{"formula": "ZrTiSn2S8", "case": "2D form", "xc": "HSEsol", "calculated lowest direct band-gap energy E_dir [eV]": 1.783}
{"formula": "alpha-cesium lead triiodide", "sg": "Pm-3m, no. 221", "xc": "PBEsol", "calculated band gap E_g [eV]": 1.20}
{"formula": "Heusler TiFe2Sn", "sg": "Fm-3m, no. 225", "case": "-1.5% biaxial strain in the (001) plane", "xc": "PBEsol", "remark": "doubtful", "density of states within about 0.2 eV of the Fermi energy [states/eV per atom]": 0.150}
{"formula": "Hf2VCN2", "sg": "Immm", "case": "-2.4% biaxial strain in the (001) plane", "xc": "PBE", "remark": "doubtful", "lattice parameter a [angstrom]": 3.115, "b-axis length [angstrom]": 4.285, "unit cell dimension c [angstrom]": 9.678, "mass density [g/cm3]": 11.52, "average nearest-neighbor distance ⟨d_NN⟩ [angstrom]": 2.143, "minimum distance from N to its nearest neighbors [angstrom]": 2.143}
{"formula": "YSc2Ga2N5", "sg": "Imm2, no. 44", "case": "-0.8% uniaxial strain along [001]", "xc": "r2SCAN", "distance from yttrium to the furthest atom in its first coordination sphere [angstrom]": 2.381, "mean lateral strain ε_lat [%]": 0.182}
{"formula": "Pb3Hg3Zn2Se8", "sg": "Cmm2, no. 35", "xc": "LDA", "average volume per atom [Å3/atom]": 30.0}
{"formula": "cubic BAs", "sg": "F-43m", "case": "+1% biaxial strain in the (001) plane, other dimensions held", "xc": "GFN1-xTB (tight binding)", "calculated lowest direct band-gap energy E_dir [eV]": 3.334, "measured": "unstrained BAs (zinc blende, F-43m): smallest direct gap 4.12 eV (300 K, spectroscopic ellipsometry)"}
{"formula": "SnMgSSe", "sg": "Pmm2, no. 25", "case": "on the lattice of PbMgSSe", "xc": "PBE", "directionally averaged hole effective mass (harmonic mean) [m_0]": 0.528}
{"formula": "BiSbSe2Te", "sg": "R3m", "xc": "SevenNet-l3i5+D3(BJ) (machine-learned potential)", "ΔE_f [eV per atom]": -0.27}
{"formula": "YSc4N5", "sg": "I4/m, no. 87", "xc": "PET-OMat-S (machine-learned potential)", "bulk elastic modulus [GPa]": 183}
{"formula": "Ge3C", "sg": "P-4m2", "xc": "PBE", "elastic-constant Debye temperature T_D [K]": 430.3}
{"formula": "ZrSi2O6", "sg": "C222, no. 21", "xc": "PBEsol", "calculated lowest direct band-gap energy E_dir [eV]": 5.281}
{"formula": "BaPbP", "sg": "P-6m2, no. 187", "xc": "PBEsol", "density of states within about 0.2 eV of the Fermi energy [states/eV per atom]": 0.379, "average electron speed at the Fermi level [10⁵ m/s]": 6.074, "modulus of rigidity (Hill average) [GPa]": 9.37, "isotropic Young's modulus in the Voigt–Reuss–Hill (VRH) scheme [GPa]": 26.09, "C11 [GPa]": 68.65, "C12 [GPa]": 64.20}
{"formula": "HfPtS4", "sg": "P2/m, no. 10", "case": "-0.8% biaxial strain in the (001) plane", "xc": "PBE+D3(BJ)", "average volume per atom [Å3/atom]": 19.6}
{"formula": "Mo2CuNiAl8", "sg": "P4/mmm, no. 123", "case": "-2.4% biaxial strain in the (100) plane", "xc": "PBEsol", "unit cell dimension c [angstrom]": 5.386, "mass density [g/cm3]": 4.383, "average nearest-neighbor distance ⟨d_NN⟩ [angstrom]": 2.526, "minimum distance from Al to its nearest neighbors [angstrom]": 2.516, "distance from aluminum to the furthest atom in its first coordination sphere [angstrom]": 3.169, "(100) out-of-plane strain [%]": 2.513}
{"formula": "Ir2Ni6GeSi7", "sg": "Pm, no. 6", "xc": "SevenNet-l3i5 (machine-learned potential)", "average volume per atom [Å3/atom]": 13.0}